Simulation summary

potassium azide (KN3) (P4/mmm) by DFT (r2SCAN) → calculated energy gap 4.07 eV
CsAuIBr2 (I4/mmm) by hybrid DFT (HSE06) → calculated direct band gap 0.97 eV
Tl2PbBr4 (I-42d) by DFT-PBEsol → calculated energy gap 1.90 eV
RbNiFeF6 (Imma) by r2SCAN+U → ρ_calc 3.81 g/cc, energy relative to competing phases 3 meV/atom
RbNaTiO3 (C2/c) by DFT (r2SCAN) → K0 68 GPa
Co2O2(SO4)·3H2O (Cc) by hybrid DFT (HSE06) → heat of formation -1.14 eV per atom
CsLaTe2 (R-3m) by DFT (r2SCAN) → heat of formation -1.77 eV per atom
AgHgSBr (P2/m) by DFT (r2SCAN) → ρ_calc 6.62 g/cc, energy relative to competing phases -30 meV/atom, E_coh per atom 2.29 eV per atom [experimental value: AgHgSBr (orthorhombic): density = 6.59 g/cm³ (X-ray density)]
CaGd2SnC (P4/mmm) by DFT (r2SCAN) → ρ_calc 6.63 g/cc, energy relative to competing phases 28 meV/atom, E_coh per atom 4.82 eV per atom, density of states at the Fermi level 0.09 per eV per atom
Cs2AgCl4 (P4/mmm) by r2SCAN+rVV10 → magnetization M 0.00 μ_B/atom
Ba2PdMoO6 (Fm-3m) by r2SCAN+U → average volume per atom 14.0 Å³/atom
Lu5Sn3 (P6_3/mcm) by DFT (r2SCAN) → heat of formation -0.74 eV per atom
LuYPd2Bi2 (P-4m2) by r2SCAN+rVV10 → calculated energy gap 0.00 eV
Al2Ti2O7 (C2/m) by DFT (r2SCAN) → magnetization M 0.00 μ_B/atom
Sr2ZnBi2 (Pmmn) by DFT (r2SCAN) → average volume per atom 33.9 Å³/atom
potassium vanadium trifluoride (KVF3) (P6_3/mmc) by DFT (r2SCAN) → heat of formation -2.96 eV per atom
Mn6FeAlSi2 (I4/m) by DFT (r2SCAN) → ρ_calc 6.39 g/cc, E_coh per atom 3.94 eV per atom, density of states at the Fermi level 0.27 per eV per atom
Ni6Nb2O11 (Amm2) by a learned potential, on a structure that the potential relaxed and DFT didn't → volume of the MLFF-optimized structure without DFT optimization 10.95 Å³/atom, MLIP formation energy (MLIP-relaxed structure, no DFT relaxation) -1.766 eV per atom, ML-potential decomposition energy (negative if stable, structure relaxed by the potential and not by DFT) 91 meV/atom
Mn4PbSb3 (P-6m2) by DFT (r2SCAN) → magnetization M 1.84 μ_B/atom
Cs2CaSnCl6 (Fm-3m) by hybrid DFT (HSE06) → calculated direct band gap 4.46 eV
CsRbSn2I6 (Fm-3m) by r2SCAN+rVV10 → ρ_calc 4.35 g/cc, energy relative to competing phases 47 meV/atom, E_coh per atom 2.73 eV per atom
RbTlS (P6_3/mmc) by HSEsol → heat of formation -0.62 eV per atom
Pb2Hf5O12 (C2) by DFT-PBE → calculated energy gap 2.56 eV
Li3Cr2SiF12 (Fddd) by r2SCAN+U (remark: the magnetic order is undecided) → largest site-resolved magnetic moment 3.19 μB, saturation magnetisation μ_0M_s 0.40 T
Lu2SnTe4 (C2/m) by r2SCAN+rVV10 → calculated direct band gap 1.51 eV
L12 TiCo3 by DFT-PBEsol → heat of formation -0.29 eV per atom
LiMn5O8 (C2/m) by r2SCAN+U → calculated energy gap 0.80 eV
Sr2CrN3 (P-1) by DFT-PBE → average volume per atom 15.8 Å³/atom [experimental value: volume = 15.60 Å³/atom (173 K, diffraction)]
thallium cadmium fluoride (TlCdF3) (P4mm) by DFT (r2SCAN) → average volume per atom 17.2 Å³/atom
Na2SnSe3 (Cc) by r2SCAN+rVV10 → ρ_calc 4.12 g/cc, energy relative to competing phases 22 meV/atom, E_coh per atom 3.21 eV per atom [experimental value: Na2SnSe3 (monoclinic): density = 3.92 g/cm³ (experimental density)]
Li2B2S5 (Fmm2) by DFT (r2SCAN) → ρ_calc 1.78 g/cc, energy relative to competing phases 13 meV/atom, E_coh per atom 4.19 eV per atom
BaAlSiH (P3m1) by DFT (r2SCAN) → heat of formation -0.54 eV per atom